First-principles data

tetragonal gadolinium scandium germanide (GdScGe) (I4/mmm) / r²SCAN / magnetic moment per atom: 2.7 μB/atom; vs experimental value: saturation moment per atom = 2.467 μB (magnetization at 70 kOe)
Hf2CoAl3 (P63/mmc), neutral B interstitial, 36-atom cell, from the pure elements / MACE-MPA-0 (machine-learned potential) / E_form: 0.8 eV
monoclinic strontium gold oxide (SrAuO2) (C2/m), neutral oxygen-site vacancy (V_O) (4-fold site), 24-atom cell, from the pure elements / HSE06 (remark: doubtful: it includes the strain energy of another functional's geometry) / E_form: 1.9 eV
Cu2TeCl6, neutral copper-on-tellurium antisite defect (Cu_Te) in a sheet, 36-atom cell, from the pure elements / PET-OMat-S+D3(BJ) (machine-learned potential) / E_form: 0.6 eV